Simulation summary

## simple cubic Bi (space group Pm-3m, No. 221)
PBEsol results
remark: doubtful: it includes the strain energy of another functional's geometry
relative energy vs. the C2/m polymorph: 13.04 meV per atom

## trigonal Ti$_{3}$Mo$_{3}$C$_{2}$N$_{4}$ (space group P-3m1, No. 164)
PET-MAD-S 1.6 (machine-learned potential) results
wavenumber of the lowest-lying optical phonon at the Brillouin zone centre (negative if imaginary): 90.32 cm⁻¹

## monoclinic CrMo$_{3}$O$_{12}$ (space group Pm, No. 6), uniaxial strain ε = +1% along [010]
HSE06 results
calculated E$_{g}$^dir: 2.579 eV

## cubic YAlS$_{3}$ (space group Pm-3m, No. 221), under 2.5 GPa pressure
PBEsol results
remark: doubtful
average DOS within approximately ±0.2 eV of the Fermi level: 0.119 states/eV per atom

## orthorhombic YScAl$_{2}$N$_{4}$ (space group Pmm2, No. 25), uniaxial strain ε = -4.5% along [100]
LDA results
electron effective mass: 0.32 m_e

## orthorhombic Cd$_{5}$SSe$_{2}$Te$_{2}$ (space group Imm2, No. 44)
PET-OMAD-S+D3(BJ) (machine-learned potential) results
incompressibility: 53 GPa

## trigonal BaSrIn$_{4}$As$_{4}$ (space group P-3m1, No. 164)
PBEsol results
remark: doubtful: it includes the strain energy of another functional's geometry
ΔH$_{f}$: -0.59 eV atom⁻¹

## ScInN2 (space group R-3m), -2% biaxial strain in the (0001) plane
PBEsol results
remark: without LO-TO splitting
highest optical phonon frequency at Γ: 605 cm⁻¹

## orthorhombic CoNiGeSi (space group Pmn2$_{1}$, No. 31)
revPBE results
calculated band gap E$_{g}$: 0.00 eV

## triclinic Li$_{3}$Te$_{4}$TaO$_{12}$ (space group P1, No. 1)
PBE results
electron effective mass: 1.53 m_e

## trigonal Cd$_{6}$S$_{5}$Se (space group P-3m1, No. 164)
PBEsol results
V/N: 20.1 Å³/atom

## SnCl$_{5}$, two-dimensional crystal
optB86b-vdW results
remark: doubtful: it includes the strain energy of another functional's geometry
ΔH$_{f}$: -0.46 eV atom⁻¹

## orthorhombic GeSiO$_{4}$ (space group Cmmm, No. 65), in the SnSiO$_{4}$ lattice
GW (G0W0 from PBE) results
calculated band gap E$_{g}$: 2.43 eV

## wurtzite CdS (space group P6$_{3}$mc, No. 186), (0001) in-plane biaxial strain of +0.8%
HSE06 results
calculated band gap E$_{g}$: 1.92 eV
experiment: unstrained CdS (P63mc): band gap = 2.53 eV (298 K)

## trigonal TiMoS$_{3}$Se (space group P3m1, No. 156), uniaxial strain ε = -1% along [11-20]
r2SCAN+rVV10 results
remark: doubtful: the average over energy may be far from the value at the Fermi level itself, and can even change the other way
average DOS within approximately ±0.2 eV of the Fermi level: 0.113 states/eV per atom

## B1 ZnO, (001) in-plane biaxial strain of +1%
GW (G0W0 from PBE) results
calculated E$_{g}$^dir: 3.276 eV
experiment: unstrained ZnO (P63mc): band gap = 3.4 eV (298 K)

## wurtzite SiGe (space group P63mc)
PBEsol results
G$_{H}$: 56.81 GPa
Hill-averaged Young's modulus: 138.2 GPa
elastic tensor component C$_{11}$: 166.9 GPa
elastic tensor component C$_{12}$: 46.21 GPa
elastic tensor component C$_{13}$: 28.57 GPa

## hexagonal In$_{2}$GaAlO$_{6}$ (space group P-6m2, No. 187)
LDA results
V/N: 11.0 Å³/atom

## hexagonal MoRu (space group P-6m2, No. 187), (0001) in-plane biaxial strain of +0.8%
PET-MAD-S 1.6 (machine-learned potential) results
ΔE vs. the undeformed cell: 1.586 meV per atom
average in-plane stress (tensile positive): 2.191 GPa

## body-centered cubic Mo, under 5 GPa pressure
MEAM (force field) results
V/N: 15.3 Å³/atom
experiment: Mo (Im-3m) at ambient pressure: volume = 15.58 Å³/atom (diffraction)

## Mn3RhN (space group Pm-3m), at 12 GPa
PET-OMat-S (machine-learned potential) results
wavenumber of the lowest-lying optical phonon at the Brillouin zone centre (negative if imaginary): 119.4 cm⁻¹

## CuPt-ordered Ga2PAs (space group R3m)
PET-OMat-S (machine-learned potential) results
elastic tensor component C$_{44}$: 37.96 GPa
Poisson's ratio ν$_{H}$ in the Hill approximation: 0.234
Vickers hardness predicted by an empirical model: 6.428 GPa
v$_{L}$ (polycrystal): 5.178 km/s
transverse wave speed c$_{T}$ in a polycrystalline solid: 3.053 km/s
Debye characteristic temperature from elastic data: 357.8 K

## ThPt2Si2 (space group I4/mmm)
PBEsol results
ΔH$_{f}$: -1.07 eV atom⁻¹

## Pt2Ni2SiGe3 (space group Pm)
PBE results
ΔH$_{f}$: -0.43 eV atom⁻¹

## trigonal SiSe$_{2}$ (space group P3$_{1}$21, No. 152)
PBEsol results
V/N: 24.7 Å³/atom
experiment: SiSe2 (Ibam): volume = 28.28 Å³/atom (diffraction)

## cubic perovskite PbSnO$_{3}$, Pm-3m starting model
PBE results
ΔH$_{f}$: -1.21 eV atom⁻¹

## orthorhombic TiIr$_{2}$NbO$_{8}$ (space group Cmmm, No. 65)
RPBE results
average DOS within approximately ±0.4 eV of the Fermi level: 0.342 states/eV per atom

## hexagonal HgZnS$_{2}$ (space group P6$_{3}$mc, No. 186)
PBEsol results
wavenumber of the lowest-lying optical phonon at the Brillouin zone centre (negative if imaginary): 24.13 cm⁻¹

## cubic LiSrTiH$_{6}$ (space group F-43m, No. 216)
PBE results
max. atomic spin moment m$_{s}$: 0.523 μ_B

## Cd2SSe (space group C2/m), +0.75% biaxial strain in the (100) plane
PET-OMat-S (machine-learned potential) results
V/N: 22.6 Å³/atom

## orthorhombic TiSi (space group Cmmm, No. 65)
AM05 results
average DOS within approximately ±0.2 eV of the Fermi level: 0.531 states/eV per atom

## Mn₂SeSO₈ (space group Amm2), +2% biaxial strain in the (001) plane, other dimensions held
PBE+U results
max. atomic spin moment m$_{s}$: 4.696 μ_B